Calculated properties

At the PET-MAD-S 1.6 (machine-learned potential) level, Ba2SnAs2 [Cmc21] shows a bulk modulus of 35 GPa.
At the PBEsol level, VNbO4 [Imm2, no. 44] shows a net magnetic moment of 0.33 μB per atom.
According to PBE0@PBE, a 2D slab of ordered InSe0.5S0.5 [C2/m, no. 12] (2 ML) has a calculated band gap of 3.01 eV.
According to PBEsol, Ge substituting for In in CuIn2S4 [I41/amd] (1 in 8) has a substitution energy of 0.25 eV.
According to PBE, the (110) surface of orthorhombic tridymite (SiO2) [C2221] (4.3 Å film) has a calculated smallest direct gap of 5.449 eV. In the lab, bulk SiO2 (P42/mnm) shows an optical gap of 8.75 eV (single crystal, 290 K, optical absorption threshold).
At the PBE level, LiSbSe2 (010) [Cm, no. 8] (film 5.7 angstroms in thickness) shows a mean distance to the nearest neighbour of 2.576 Å, a distance between the film's outermost nuclei of 3.111 Å and a shortest distance between two atoms of 2.538 Å.
At the PBE level, B1 HfC (110) (film 8.1 angstroms in thickness) shows a density of states within about 0.2 eV of the Fermi level of 0.416 states/eV per atom.
According to vdW-DF-cx, In3P2As (100) [I-4m2, no. 119] (film 4.3 angstroms in thickness) has an electron affinity of 3.45 eV.
At the r2SCAN level, O substituting for F (2-fold site) in KNaMg2F6 [P4/mmm] (16.7% O) shows a lattice constant a of 3.937 Å, a lattice constant c of 8.048 Å, a mean distance from the doped site to its 2 nearest neighbours of 2.031 Å and a change in volume per atom of 2.386 %.
According to PBE, CsGaSe3 [P21/c] has a density of 4.099 g/cm³, a mean distance to the nearest neighbour of 2.676 Å, a lattice constant a of 7.943 Å, a lattice constant b of 13.30 Å, a lattice constant c of 6.978 Å and a β of the conventional cell of 104.9 °. In the lab, it shows a = 7.662 Å (monoclinic, one-dimensional chains with diselenide units, 293 K, P21/c setting, X-ray powder diffraction, on the paper's own axes).
At the PET-OMat-S (machine-learned potential) level, Ga_Al (5-fold site) in BaAl4 [I4/mmm, no. 139] ((001)-oriented, in-plane biaxial strain of +1.5%, 1 of 20 sites doped) shows a substitution energy of -0.33 eV.
According to PBE, EuCo2Si2 (101) [I4/mmm, no. 139] (film 3.6 angstroms in thickness) (remark: doubtful) has a density of states within about 0.2 eV of the Fermi level of 1.439 states/eV per atom and a spin polarisation near the Fermi level of 49.49 %.
At the LDA level, a neutral As interstitial in Ga4Al2As5Sb [P3m1] (36-atom cell) shows a calculated gap between filled and empty levels of 0.000 eV.
At the PBE level, ordered Mg0.25Cd0.75O [Amm2, no. 38] (remark: doubtful: it includes the strain energy of another functional's geometry) shows a formation energy of -1.35 eV per atom.
According to HSE06@PBE, a sheet of 2H-SnS2 [P-3m1] (4 layers) has a calculated band gap of 2.20 eV. In experiments on SnS2 (P-3m1), the band gap is 2.27 eV (monolayer).
According to PBEsol, the (001) surface of CoPt [Pmma] (9.1 Å film) has a mean distance to the nearest neighbour of 2.559 Å, a distance between the film's outermost nuclei of 7.319 Å and a shortest distance between two atoms of 2.525 Å.
According to PBEsol, Al_Ge in a sheet of ordered Sn0.5Ge0.5S0.5Se1.5 (16.7% Al doping) has a calculated gap between filled and empty levels of 0.000 eV.
At the PBE level, Nb2VSn (010) [Ama2, no. 40] (film 3.7 angstroms in thickness) shows a work function of 4.60 eV.
According to PET-OMat-S (machine-learned potential), Mg5CdTe5Se [P31m] has a formation energy of -0.86 eV per atom.
At the PBEsol level, C substituting for N in rock-salt ZrN [Fm-3m] (1 in 16) (remark: doubtful) shows a substitution energy of 1.71 eV.
According to PBEsol, NbSiAs (100) [P4/nmm, no. 129] (film 3.5 angstroms in thickness) has a work function of 4.31 eV.
At the PBEsol level, a slab cut parallel to the (110) plane of Al (thickness of about 7 Å, with substitution of the outermost Al by Fe) shows a mean distance to the nearest neighbour of 2.333 Å, a height between the outermost atoms of 4.492 Å and a distance from a replaced site to the nearest atom of the rest of the film of 2.246 Å.
According to r2SCAN, WGeSn (100) [C2/m, no. 12] (film 13.0 angstroms in thickness) (remark: doubtful: it includes the strain energy of another functional's geometry) has a surface energy of 1.15 J/m².
According to PBE, S_P (site 2 of 3) in Zn3PbSn2P6 [P-4m2, no. 115] (1 out of 12) has a substitution energy of -0.16 eV.